Formula  Space group  System  lab value  Theory  Remark  Result
Re2C  P63/mmc  -  -  optB88-vdW  -  mean density of states in a window of roughly ±0.4 eV centred on EF 0.269 states/eV per atom
SnSb2Te4  R-3m  two-dimensional structure, 1 layer  -  r2SCAN+rVV10  -  ionization energy 4.99 eV
(101)-oriented dicobalt boride surface  I4/mcm  6.5 Å film  bulk Co2B (I4/mcm): band gap 0 eV (a metal, no gap)  DFT (PBE)  -  calculated Eg 0.00 eV
(110)-oriented fcc iridium surface  -  4.1 Å film  bulk Ir (Fm-3m): band gap 0 eV (a metal, no gap)  r2SCAN meta-GGA  -  calculated Eg 0.00 eV
GeSi3  Pm  neutral Va_{Si} (site 9 of 9), 24-atom cell  -  WC  -  calculated energy of the lowest unoccupied state relative to the highest occupied state 0.000 eV
Ti2CN  R-3m  (11-20) surface, 6.0 Å film  -  r2SCAN meta-GGA  -  vacuum work function 3.58 eV
(11-20)-oriented ilmenite cadmium metastannate surface  -  11.0 Å film  -  DFT (PBEsol)  -  electron affinity 5.74 eV
(001)-oriented NiTaB2 surface  Pnma  4.1 Å film  -  DFT (PBEsol)  -  γ_surf 3.27 J/m^2
AgCo3  Pm-3m  -  -  DFT (PBEsol)  -  bulk modulus 189 GPa
SnZnSeTe  R3m  neutral Se vacancy, 28-atom cell, from the pure elements  -  PBE+D3(BJ)  -  energy of formation 2.12 eV
MnP-type NiSi  Pnma  (001) surface, 11.2 Å film  -  DFT (PBEsol)  -  mean density of states in a window of roughly ±0.2 eV centred on EF 0.403 states/eV per atom
(11-20)-oriented ZrHf surface  P-6m2  6.3 Å film  -  PET-MAD-S 1.6 (machine-learned potential)  -  γ_surf 1.98 J/m^2
ZnMgO2  P4/mmm  neutral Va_{Mg}, under +3% of biaxial strain in the (001) plane, 32-atom cell  Mg0.5Zn0.5O (alloy): band gap 4.5 eV (film, metastable solid solution)  DFT (PBE)  doubtful: the moment doesn't fit the electron count, so bands are partly filled on this k-mesh  calculated largest gap near EF 1.354 eV; calculated energy of the lowest unoccupied state relative to the highest occupied state 0.000 eV
rock-salt scandium(III) nitride  Fm-3m  In_{Sc}, 1 in 16  -  DFT (PBEsol)  -  mean density of states in a window of roughly ±0.4 eV centred on EF 0.029 states/eV per atom
ZrSi5N8  I-4  -  -  DFT (PBE)  -  calculated largest gap near EF 3.274 eV; calculated energy of the lowest unoccupied state relative to the highest occupied state 3.274 eV
(11-20)-oriented Al4GaAs3Sb2 surface  R3m  8.3 Å film  -  rSCAN  -  ionization energy 5.33 eV